We ran DFT-PBEsol on NiCu8Sb3 in I-4m2 and found that its atomic volume is 14.0 Å^3/atom.
We ran WC on HfWCo$_{2}$ in P4/mmm, tetragonal and found that its atomic volume is 13.8 Å^3/atom.
When CdMnAsCl in R3m (+2% biaxial strain in the (10-10) plane) is calculated with DFT-PBE (remark: not the ground state), the atomic volume is 28.1 Å^3/atom.
When PbCd$_{5}$S$_{3}$Se$_{3}$ in Cm, monoclinic is calculated with DFT-PBEsol, the atomic volume is 27.7 Å^3/atom.
We ran DFT-PBE on MoNbN$_{2}$ in P$\bar{6}$m2, hexagonal (+1.6% uniaxial strain along [0001]) and found that its atomic volume is 10.5 Å^3/atom.
When SbGa$_{2}$P$_{2}$As in Imm2, orthorhombic is calculated with DFT-PBEsol, the atomic volume is 24.2 Å^3/atom.
When Na2AlBC2 in P-6m2 is calculated with DFT-PBEsol (remark: doubtful), the atomic volume is 12.5 Å^3/atom.
When SnTiO3 in Imma is calculated with MACE-MPA-0 (machine-learned potential), the atomic volume is 12.4 Å^3/atom.
We ran MACE-MPA-0 (machine-learned potential) on FePtNi in P3m1, trigonal and found that its atomic volume is 13.2 Å^3/atom.
When AgHg in P2$_{1}$3, cubic is calculated with DFT-PBE, the atomic volume is 21.1 Å^3/atom.
When AlBNAs in P3m1, trigonal is calculated with DFT (LDA), the atomic volume is 12.1 Å^3/atom.
We ran PET-OMAD-S (machine-learned potential) on rock-salt titanium carbide in Fm$\bar{3}$m, cubic and found that its atomic volume is 9.9 Å^3/atom. Experiment gives it a volume of 10.13 Å³/atom (diffraction).